{"compound": "ZnSn5Se5Te", "space_group": "Pmm2", "method": "DFT (LDA)", "atomic volume [Å^3/atom]": 25.8}
{"compound": "Sn2Ir", "space_group": "Fm-3m", "system": "biaxial ε∥ = -1.5%, (110) plane", "observed": "unstrained Sn2Ir (Fm-3m): volume 21.22 Å³/atom (diffraction)", "method": "PET-MAD-S 1.6 (machine-learned potential)", "atomic volume [Å^3/atom]": 21.3}
{"compound": "Hf3Co2Li3", "space_group": "P-62m", "method": "DFT-HSE06", "density of states N(E) averaged over approximately EF ± 0.2 eV [states/eV per atom]": 0.541}
{"compound": "γ-Ta2Ba4O9", "space_group": "P63/m", "system": "at 8 GPa", "method": "LC-ωPBE", "calculated Eg^dir [eV]": 11.28}